* α-quartz GeO2 (P3121): PBEsol theoretical smallest valence-to-conduction band gap at the same k-point 3.432 eV [experimental value: band gap 6.6 eV (hexagonal, quartz type)]
* wurtzite gallium mononitride (P63mc), +1.5% uniaxial strain along [11-20]: HSE06@PBE theoretical smallest valence-to-conduction band gap at the same k-point 3.114 eV [experimental value: unstrained GaN (2H, P63mc): band gap 3.4 eV]
* manganese thiophosphate (C2/m): HSE06 theoretical smallest valence-to-conduction band gap at the same k-point 2.859 eV, maximum local spin moment 4.443 Bohr magnetons [experimental value: band gap 3.0 eV, ordered moment 4.43 μB (for Mn, by neutron diffraction)]
* rhombohedral indium sesquioxide: mBJ theoretical smallest valence-to-conduction band gap at the same k-point 3.185 eV [experimental value: In2O3 (cubic, Ia-3): band gap 2.8 eV (direct)]